1. Mg2NbAg3 (P4/mmm): DFT (PBEsol) bulk resistivity at room temperature 11 μΩ cm
2. Sc<sub>2</sub>O (#141): r2SCAN meta-GGA bulk resistivity at room temperature 53 μΩ cm
3. PtCuIn4 (I422): r2SCAN meta-GGA bulk resistivity at room temperature 14 μΩ cm
4. NbTa3Si2 (Fmm2): DFT (PBEsol) bulk resistivity at room temperature 39 μΩ cm
5. W<sub>3</sub>VC<sub>4</sub> (#38): DFT (PBEsol) bulk resistivity at room temperature 21 μΩ cm
6. TiAs (P63/mmc), +1.5% uniaxial strain along [11-20]: DFT (PBEsol) bulk resistivity at room temperature 34 μΩ cm
7. ZrTi<sub>2</sub>Ga<sub>4</sub> (#139): DFT (PBEsol) bulk resistivity at room temperature 35 μΩ cm
8. Nb2WRuC4 (P3m1): r2SCAN meta-GGA bulk resistivity at room temperature 36 μΩ cm
9. Hf<sub>2</sub>Nb<sub>2</sub>CN<sub>2</sub> (#44): r2SCAN meta-GGA bulk resistivity at room temperature 41 μΩ cm
10. Ti<sub>2</sub>AuZn (#139): DFT (PBEsol) bulk resistivity at room temperature 23 μΩ cm
11. Ba3La (Pmm2): DFT (PBEsol) bulk resistivity at room temperature 137 μΩ cm
12. CaRu2SiGe (I4mm), on the lattice of CaCo2SiGe: DFT (PBEsol) bulk resistivity at room temperature 20 μΩ cm
13. body-centered cubic tantalum metal, -0.5% biaxial strain in the (111) plane: DFT (PBEsol) bulk resistivity at room temperature 12 μΩ cm; vs lab value: unstrained Ta (Im-3m): resistivity = 12.6 μΩ cm (273 K)
14. TiPdAl (#189): DFT (PBEsol) bulk resistivity at room temperature 82 μΩ cm
15. V6CuNi (Pm-3): DFT (PBEsol) (remark: doubtful) bulk resistivity at room temperature 139 μΩ cm
16. Au<sub>3</sub>ZnAl<sub>2</sub> (#123), on the lattice of Ni3ZnAl2: DFT (PBEsol) bulk resistivity at room temperature 6 μΩ cm
17. YScZn<sub>2</sub> (#225): r2SCAN meta-GGA bulk resistivity at room temperature 34 μΩ cm
18. BaMgPt2Si (I-4m2): DFT (PBEsol) bulk resistivity at room temperature 31 μΩ cm
19. Zr<sub>2</sub>Al (#140), on the lattice of Zr2Si: DFT (PBEsol) bulk resistivity at room temperature 40 μΩ cm; vs lab value: unstrained Zr2Al (phase not stated): resistivity = 80 μΩ cm (293 K)
20. Mg2Sn (P63/mmc), on the lattice of Mg2Ga: r2SCAN meta-GGA bulk resistivity at room temperature 8 μΩ cm
21. NbPdGe (P-6m2): r2SCAN meta-GGA bulk resistivity at room temperature 50 μΩ cm
22. LuTiGa (#129): DFT (PBEsol) bulk resistivity at room temperature 69 μΩ cm
23. Ta<sub>2</sub>SiC (#194): DFT (PBEsol) bulk resistivity at room temperature 15 μΩ cm
24. ZrCoGe<sub>2</sub>Si<sub>2</sub> (#160): r2SCAN meta-GGA bulk resistivity at room temperature 20 μΩ cm
25. NbVB4 (Pmma), 2 + 2 superlattice: DFT (PBEsol) bulk resistivity at room temperature 14 μΩ cm
26. Sc<sub>3</sub>Ru<sub>3</sub>Ge<sub>2</sub>Si (#189): DFT (PBEsol) bulk resistivity at room temperature 73 μΩ cm
27. Ti<sub>5</sub>HfN<sub>6</sub> (#164): DFT (PBEsol) bulk resistivity at room temperature 17 μΩ cm
28. CaAu<sub>2</sub>Al (#166): DFT (PBEsol) bulk resistivity at room temperature 11 μΩ cm
29. LiY4Zn2Al (R-3m): r2SCAN meta-GGA bulk resistivity at room temperature 84 μΩ cm
30. Sc<sub>2</sub>MoAl<sub>3</sub> (#166): DFT (PBEsol) bulk resistivity at room temperature 43 μΩ cm
31. NbVB<sub>2</sub> (#38): DFT (PBEsol) bulk resistivity at room temperature 11 μΩ cm
32. MgLaPdAg (R3m): r2SCAN meta-GGA bulk resistivity at room temperature 22 μΩ cm